DFT results

Ni$_{3}$Sn (space group Fm$\bar{3}$m) by PBEsol -> mean atomic volume 13 Å^3/atom; vs measured: volume = 13.37 Å³/atom (diffraction)
ScVIr6 (space group P4/mmm) by PET-OMat-S (machine-learned potential) -> mean atomic volume 15 Å^3/atom